Simulation summary

Crystal; Symmetry; System; measured; Functional; Remark; Result
chalcopyrite ZnGeAs2; -; Ta incorporated on the Ge sublattice, 1/8 substitution; -; r2SCAN+rVV10; -; "total spin moment m_s of the cell 1 Bohr magnetons; maximum atom-resolved spin moment 0.513 Bohr magnetons"
CuRbC2; #131; K incorporated on the Rb sublattice, 1/8 substitution; -; N12; -; "calculated largest spacing between adjacent energy levels near the Fermi level 2.189 eV; calculated energy separation between the highest filled and lowest empty states 2.189 eV"
NiC4N2H8O4; #12; freestanding sheet, layer number N = 1; -; vdW-DF2; -; CBM depth below vacuum 3.61 eV
V5S8; #12; Mn incorporated on the vanadium sublattice (site 3 of 3), 1/10 substitution; -; HSE06; doubtful: it includes the strain energy of another functional's geometry; energy of substitution -0.69 eV
Al5Cu4Rh; -; thin (110)-oriented layer, thickness ≈ 9 Å, indexed as {310} in the underlying cubic cell; -; PBEsol; -; work function 4.33 eV
TaNbMo2C2; P3m1; -; -; r2SCAN+SOC; -; average DOS within approximately ±0.4 eV of the Fermi level 0.370 states/eV per atom
VTi; #129; (001) facet, 6.4 Å thick film; -; HISS; doubtful: it includes the strain energy of another functional's geometry; surface energy γ 1.47 J/m²
zircon (ZrSiO4); -; Rh incorporated on the Si sublattice, 1/6 substitution; undoped ZrSiO4 (I41/amd): band gap 7.1 eV (estimate from synchrotron-excited luminescence spectra); LDA; -; "calculated largest spacing between adjacent energy levels near the Fermi level 1.202 eV; calculated energy separation between the highest filled and lowest empty states 0.444 eV"
ordered Zr0.5Ti0.5PtSi; #160; neutral vacancy on the Pt sublattice (next to 4 Si, 3 Ti and 1 Zr), 24-atom simulation cell, with respect to the elemental phases; -; PBEsol; -; E_f 3.54 eV
TaHfSi2C4; #156; -; -; r2SCAN+SOC; doubtful: it includes the strain energy of another functional's geometry; formation energy -0.15 eV per atom
Cu4CsS3; #123; Mn incorporated on the Cu sublattice, 1/16 substitution; -; PET-OMat-S (machine-learned potential); -; energy of substitution -0.80 eV
Co6HfGe4Si2; #149; Zn incorporated on the Ge sublattice (site 1 of 3), 1/12 substitution; -; r2SCAN; -; "unit cell dimension a 4.942 Å; cell length c 7.637 Å; average nearest-neighbor distance at the 6-coordinate dopant site 2.417 Å; lattice volume change on a per-atom basis -0.074 %"
Cs2GeCl5I; #107; -; -; r2SCAN; -; electron effective mass m* 0.54 m₀
WZrSi; #69; -; -; r2SCAN; -; average DOS within approximately ±0.4 eV of the Fermi level 0.418 states/eV per atom
Zn2SiO4-II; -; C incorporated on the O sublattice, 1/16 substitution; undoped Zn2SiO4 (willemite, R-3): band gap 5.4 eV; r2SCAN; -; "calculated largest spacing between adjacent energy levels near the Fermi level 1.251 eV; calculated energy separation between the highest filled and lowest empty states 1.246 eV"
HfFeRhIn; F-43m; Si substituting for In, 1 in 8; -; r2SCAN; -; energy of substitution -0.46 eV